Crystal	Space group	Case	Method	Remark	Result	experimental value
Pt3Ni2Au	P4/mmm	at 7.5 GPa	HISS	-	DOS within ~0.2 eV of EF 0.302 states/eV per atom; spin polarization near EF -22.52 %; largest atomic spin magnetic moment 1.417 μ_B	-
Al4NP2Bi	P-4m2, No. 115	-	HSE06	-	E_form -0.41 eV per atom	-
Li2SiSe3	Imm2, No. 44	-	PBEsol	without LO-TO splitting	highest optical phonon frequency at Γ 474 cm^-1	-
pyrochlore Lu2Hf2O7	-	-	r2SCAN	doubtful	harmonic average of the effective mass of holes over crystal directions 0.783 m0	-
Al4PN3	Pm-3m, No. 221	-	TM	doubtful: the cell and its end members may not have kept one structure	AlN–AlP mixing energy (Fm-3m endmembers as reference) 554.7 meV/atom	-
GdRhH6	R-3m, No. 166	-	PBEsol	-	bulk modulus B0 80 GPa	-
W2RuIr	I4/mmm	-	LDA	-	DOS within ~0.2 eV of EF 0.749 states/eV per atom; average Fermi velocity 6.157 10⁵ m/s	-
Lu2CCl2	R-3m, No. 166	pressure: 3 GPa	SevenNet-l3i5+D3(BJ) (machine-learned potential)	-	lowest ω_opt(Γ) (< 0 if imaginary) 82.19 cm^-1	-
In2Se	P-3m1, No. 164	-	PBEsol	without LO-TO splitting	highest optical phonon frequency at Γ 132 cm^-1	-
SnCu	P6/mmm, No. 191	-	vdW-DF-cx	-	E_form 0.04 eV per atom	-
Ca2PtSe	P4/mmm	-	r2SCAN	-	density ρ 5.766 g/cm³; avg. NN distance rNN 2.941 angstrom; lattice parameter a 4.160 angstrom; unit-cell edge length c 5.896 angstrom; avg. NN distance at the Ca site (6 neighbors) 2.943 angstrom	-
ZrVSi	P4/nmm, No. 129	-	PBEsol+SOC	doubtful: it includes the strain energy of another functional's geometry	E_form -0.80 eV per atom	-
MgHgSn2As4	I-4, No. 82	-	PET-OMat-S (machine-learned potential)	-	bulk modulus B0 45 GPa	-
ZrNbAlGa3	R3m, No. 160	-	HSE06	-	longitudinal wave speed cL in a polycrystal 5.886 km/s; speed of sound (shear waves, polycrystal) 3.431 km/s; θD from the mean sound velocity 447.6 K	-
Mo3As	Pm-3n, No. 223	at the lattice parameters of Nb3As	HSE06	doubtful	DOS within ~0.2 eV of EF 0.525 states/eV per atom	-
Ta2WSi2	P4/mbm	-	mBEEF	-	theoretical VBM–CBM gap 0.00 eV	-
VSbO5	C2/c, No. 15	-	PBEsol	-	theoretical minimum direct band gap 1.897 eV	-
Sr2Au2Zn3Si3	C2, No. 5	-	r2SCAN	-	E_form -0.38 eV per atom	-
ZrTi3P2Se4	Pm, No. 6	-	r2SCAN+D3(BJ)	-	density ρ 5.144 g/cm³; avg. NN distance rNN 2.526 angstrom; lattice parameter a 6.175 angstrom; length of lattice vector b 3.568 angstrom; unit-cell edge length c 9.210 angstrom; cell angle beta (conventional cell) 102.9 degrees	-
Cs2MoOBr5	I4mm, No. 107	at the lattice parameters of Cs2MoOCl5	r2SCAN	-	total magnetic moment per atom 0.11 μB per atom	-
Sc2SiGeO7	Cm, No. 8	-	optB86b-vdW	-	theoretical VBM–CBM gap 4.45 eV	-
VPt2S3Se3	P3m1, No. 156	-	r2SCAN+rVV10	-	atomic volume 19.7 Å^3/atom	-
cubic AlAs	-	under uniaxial strain of -1.5% in the [110] direction	optB88-vdW	-	atomic volume 23.3 Å^3/atom	unstrained AlAs (F-43m): volume = 22.67 Å³/atom (diffraction)
CuInSn	P6_3mc, No. 186	-	HSE06	doubtful: it includes the strain energy of another functional's geometry	E_form 0.06 eV per atom	-
W3N	P6_322, No. 182	-	revTPSS	-	DOS within ~0.2 eV of EF 0.518 states/eV per atom	-
Cs4PI	R-3m, No. 166	-	HSE06	-	E_form -0.70 eV per atom	-
RhPdNi2Ge2	P4mm, No. 99	-	SCAN	-	DOS within ~0.4 eV of EF 0.418 states/eV per atom	-
Al4Sb3As	R-3m, No. 166	-	r2SCAN+rVV10	-	atomic volume 21.9 Å^3/atom	-
Tl2MnSnS4	I-42m, No. 121	-	r2SCAN	doubtful	harmonic average of the effective mass of holes over crystal directions 0.960 m0	-
Sr2C3	Pnnm, No. 58	-	r2SCAN	-	ε(0) 10.8	-
Mg3AlGaO6	R3m, No. 160	-	r2SCAN	-	atomic volume 10.8 Å^3/atom	-
MgGeP2O8	C2/m	-	PBEsol	doubtful	harmonic average of the effective mass of holes over crystal directions 1.826 m0	-